Computed values

Al4CuAg (space group P4/mmm, no. 123) by GGA-PBEsol → density of states within about 0.2 eV of the Fermi energy 0.327 states/eV per atom
NiLaO3 (space group R-3c, no. 167) by LDA → density of states within about 0.2 eV of the Fermi energy 0.387 states/eV per atom
NiRhAl2 (space group P4/mmm), at 12 GPa by GGA-PBEsol → density of states within about 0.2 eV of the Fermi energy 0.388 states/eV per atom
fcc calcium by GGA-PBEsol → density of states within about 0.2 eV of the Fermi energy 1.290 states/eV per atom, Fermi-surface average of v_F 3.647 10⁵ m/s, intraband plasma frequency ω_p (isotropic average) 4.075 eV, directionally averaged resistivity–mean free path product 11.93 10⁻¹⁶ Ω m²
ruthenium metal (space group Fm-3m, no. 225) by LAK → density of states within about 0.2 eV of the Fermi energy 1.107 states/eV per atom, Fermi-surface average of v_F 6.743 10⁵ m/s, Hill shear modulus 173.1 GPa, Hill-averaged Young's modulus 430.8 GPa, elastic stiffness c11 431.3 GPa, elastic stiffness c12 205.0 GPa; vs experimental value: Ru (P63/mmc): shear modulus = 170 GPa (296 K); Ru (hcp, P63/mmc): Young's modulus = 413.8 GPa
Cd3SeTe2 (space group C2), +3% biaxial strain in the (001) plane by GGA-PBEsol → density of states within about 0.2 eV of the Fermi energy 0.016 states/eV per atom, strain energy E_s 8.638 meV/atom, average in-plane stress (tensile positive) 1.589 GPa
MoWN2 (space group P63/mmc, no. 194), +1.5% (0001) biaxial strain, out-of-plane dimension fixed by GGA-PBEsol → density of states within about 0.2 eV of the Fermi energy 0.380 states/eV per atom
rock-salt gallium(III) arsenide by GGA-PBE → density of states within about 0.2 eV of the Fermi energy 0.586 states/eV per atom, Fermi-surface average of v_F 9.229 10⁵ m/s, total energy per atom referenced to the zinc-blende (B3) structure 329.1 meV/atom
BiAgEu (space group P63/mmc, no. 194), +3% (0001) biaxial strain, out-of-plane dimension fixed by GGA-PBE (remark: doubtful) → density of states within about 0.2 eV of the Fermi energy 0.158 states/eV per atom, spin polarization P close to the Fermi level 41.98 %
Al6CuRu2 (space group C2/m, no. 12), P = 2.5 GPa by optB88-vdW → density of states within about 0.2 eV of the Fermi energy 0.208 states/eV per atom
ZrWC (space group P3m1) by GGA-PBEsol → density of states within about 0.2 eV of the Fermi energy 0.549 states/eV per atom, Fermi-surface average of v_F 2.074 10⁵ m/s
Al2Zn (space group P-3m1, no. 164) by r²SCAN → density of states within about 0.2 eV of the Fermi energy 0.327 states/eV per atom, Fermi-surface average of v_F 13.29 10⁵ m/s
TaZr2HfSi4 (space group Pmmm, no. 47), P = 3 GPa by GGA-PBEsol → density of states within about 0.2 eV of the Fermi energy 0.489 states/eV per atom
MoWTa2P4 (space group Pmm2, no. 25) by SCAN → density of states within about 0.2 eV of the Fermi energy 0.428 states/eV per atom
nickel thiophosphate (space group C2/m, no. 12), uniaxial strain ε = +2.4% along [010] by LDA (remark: not the ground state) → density of states within about 0.2 eV of the Fermi energy 0.634 states/eV per atom, maximum atom-resolved spin moment 0.001 μ_B; vs experimental value: unstrained NiPS3 (monoclinic layered honeycomb, C2/m): ordered moment = 1.05 μB (for Ni, quoted from earlier experiment)
SnNiCu (space group I4/mmm, no. 139), using the CuAuSn cell parameters by WC+SOC → density of states within about 0.2 eV of the Fermi energy 0.743 states/eV per atom
hexagonal close-packed niobium metal by GGA-PBEsol → density of states within about 0.2 eV of the Fermi energy 1.404 states/eV per atom
RuNi (space group Pmm2, no. 25) by GGA-PBE → density of states within about 0.2 eV of the Fermi energy 1.245 states/eV per atom
AgInCu2Au2 (space group I4mm, no. 107) by revTPSS → density of states within about 0.2 eV of the Fermi energy 0.339 states/eV per atom
HCoSe2 (space group Cmcm, no. 63), P = 2.5 GPa by r²SCAN → density of states within about 0.2 eV of the Fermi energy 0.288 states/eV per atom
MnP-type nickel monosilicide by GGA-PBEsol (remark: doubtful: the k-mesh, or the interpolation on it, may be too coarse) → density of states within about 0.2 eV of the Fermi energy 0.267 states/eV per atom
NbTaN2 (space group P-6m2, no. 187) by GGA-PBE → density of states within about 0.2 eV of the Fermi energy 0.188 states/eV per atom, Fermi-surface average of v_F 4.570 10⁵ m/s
Sn2InAu (space group P-3m1, no. 164) by LDA → density of states within about 0.2 eV of the Fermi energy 0.380 states/eV per atom, Fermi-surface average of v_F 8.963 10⁵ m/s
NbW2TiSi4 (space group Pmm2, no. 25), uniaxial strain ε = +2% along [010] by BLYP (remark: doubtful: it relaxed to a cell whose proportions differ from the given one's by over 8%) → density of states within about 0.2 eV of the Fermi energy 0.572 states/eV per atom, strain energy E_s 1.126 meV/atom, uniaxial normal stress (compression negative) 1.238 GPa